Sc2TiFeO6 (Amm2, orthorhombic); DFT (PBE) (remark: doubtful); hole mass (harmonic mean over directions): 3.871 m_e
Cs2CuBiF6 (P4/mmm, tetragonal); SevenNet-0 (machine-learned potential); volume: 21.3 Å³ per atom
bcc Fe; r2SCAN+rVV10; net magnetic moment: 2.62 μB per atom [lab value: saturation moment per atom 2.22 μB (magnetization)]
CaH2 (P42/mnm, tetragonal); DFT (r2SCAN); density: 1.482 g/cm³; mean distance to the nearest neighbour: 2.241 Å; lattice constant a: 5.081 Å; lattice constant c: 3.654 Å; shortest distance from Ca to another atom: 2.241 Å [lab value: CaH2 (distorted PbCl2 type, Pnma): density 1.9 g/cm³]
BaZrAl8 (C2/m, monoclinic), under uniaxial strain of +2.4% in the [010] direction; DFT (r2SCAN); density of states within about 0.2 eV of the Fermi level: 0.351 states/eV per atom; uniaxial stress, positive in tension: 1.673 GPa
ordered Mg0.25Zn0.75O (Pmm2, orthorhombic), under uniaxial strain of +1.6% in the [100] direction; hybrid DFT (HSE06); theoretical smallest direct gap: 2.856 eV [lab value: Mg0.25Zn0.75O (alloy, P63mc): band gap 3.83 eV (film, optical absorption)]
ordered Hf0.5Ti0.5O2 (P-4m2, tetragonal); DFT (PBEsol); volume: 10.3 Å³ per atom
Al3NP2 (P3m1); DFT (PBEsol); elastic constant C44: 41.88 GPa; Poisson's ratio (Hill average): 0.300; Vickers hardness (empirical estimate): 7.115 GPa; longitudinal speed of sound in a polycrystal: 8.002 km/s; transverse speed of sound in a polycrystal: 4.274 km/s; elastic Debye temperature: 554.6 K
raspite (PbWO4), +1% [100] uniaxial strain, lateral dimensions fixed; DFT (PBE); mean distance to the nearest neighbour: 1.943 Å; shortest distance from W to its first shell of neighbours: 1.790 Å; longest distance from W to its first shell of neighbours: 2.277 Å
LiAgF2 (Cm, monoclinic); PET-MAD-S 1.6 (machine-learned potential); bulk modulus: 65 GPa
AgNiPBr (R3m, rhombohedral); DFT (PBEsol); lattice constant a: 3.319 Å; lattice constant c: 22.32 Å; density: 6.490 g/cm³; mean distance to the nearest neighbour: 2.359 Å
MgZn2Te3 (Imm2, orthorhombic), biaxially strained by +2% in the (001) plane; DFT (r2SCAN); mean electron effective mass: 0.14 electron masses
LiHTaNbO6 (R3, rhombohedral); DFT (LDA) (remark: doubtful: it includes the strain energy of another functional's geometry); formation energy: -2.61 eV per atom
ZrTi2SiO8 (P-1); DFT (PBE); theoretical smallest direct gap: 1.475 eV
ordered Hf0.5Zr0.5 (P-6m2, hexagonal), biaxially strained by +3% in the (0001) plane; DFT (PBEsol) (remark: without LO-TO splitting); highest zone-center phonon frequency: 145 cm⁻¹
IrNiGeSi (Pmc21, orthorhombic); DFT (PBEsol); formation energy: -0.47 eV per atom
Cs2CdPbBr6 (Fm-3m, cubic), biaxially strained by -1% in the (001) plane; DFT (PBE); mean electron effective mass: 0.26 electron masses
rock-salt AlN, (111) plane strained biaxially by +2%, remaining dimensions unchanged; HSE06@PBE; theoretical band gap: 5.37 eV [lab value: unstrained AlN (hexagonal): band gap 6.2 eV (300 K, direct)]
Ni3Ag3Sn2 (P-4m2, tetragonal); PBEsol+SOC; density of states within about 0.2 eV of the Fermi level: 0.548 states/eV per atom
W3Mn3Pt2 (P-6m2, hexagonal), biaxially strained by -1.5% in the (11-20) plane; DFT (LDA); density of states within about 0.2 eV of the Fermi level: 0.913 states/eV per atom
GeSi11 (C2), +0.75% shear strain between [100] and [010]; DFT (LDA); hole mass (harmonic mean over directions): 0.216 m_e; energy relative to the unstrained cell: 0.264 meV/atom; shear stress: 0.562 GPa
In2GaAlSb4 (R3m); PET-OMat-S (machine-learned potential); elastic constant C44: 18.68 GPa; Poisson's ratio (Hill average): 0.285; Vickers hardness (empirical estimate): 3.165 GPa; longitudinal speed of sound in a polycrystal: 3.706 km/s; transverse speed of sound in a polycrystal: 2.033 km/s; elastic Debye temperature: 209.8 K
CSi3 (P-4m2, tetragonal); PET-OMat-S (machine-learned potential); lowest optical phonon at the zone centre (negative if imaginary): 216.0 cm⁻¹
RuNiAl4 (R-3m, rhombohedral); DFT (PBE); density of states within about 0.2 eV of the Fermi level: 0.547 states/eV per atom
ordered CdSe0.25S0.25Te0.5 (P4/mmm, tetragonal); r2SCAN+rVV10; formation energy: -0.49 eV per atom
Mo2Ru3 (P-3m1), at 10 GPa; DFT (r2SCAN); volume: 14.0 Å³ per atom
ordered Cd0.5Zn0.5SnO2 (P4mm, tetragonal); PBE+D3(BJ); volume: 16.2 Å³ per atom
B-Ta2O5 (C2/c); HSE06@PBE; theoretical band gap: 5.01 eV [lab value: Ta2O5 (phase not stated): band gap 3.9 eV]
rutile-type SiO2; DFT (PBEsol); lattice constant a: 4.194 Å; lattice constant c: 2.683 Å; density: 4.228 g/cm³; mean distance to the nearest neighbour: 1.768 Å; shortest distance from O to its first shell of neighbours: 1.768 Å; longest distance from O to its first shell of neighbours: 1.814 Å [lab value: a = 4.18, c = 2.668 Å (rutile type, single crystal, single-crystal XRD), density 4.29 g/cm³ (stishovite, from X-ray cell)]
ordered Cd0.25Zn0.75S0.75Se0.25 (Pm, monoclinic), biaxially strained by +1% in the (001) plane; DFT (PBEsol); lowest optical phonon at the zone centre (negative if imaginary): 45.52 cm⁻¹; mean electronic relative permittivity: 6.412; long-wavelength refractive index (mean over directions): 2.532
Cu6PbGa (Pmm2); SevenNet-l3i5 (machine-learned potential) (remark: without LO-TO splitting); highest zone-center phonon frequency: 228 cm⁻¹
MnV3F14 (C2/m, monoclinic); PBE+U; lattice constant a: 10.18 Å; lattice constant b: 10.98 Å; lattice constant c: 6.849 Å; β of the conventional cell: 130.6 °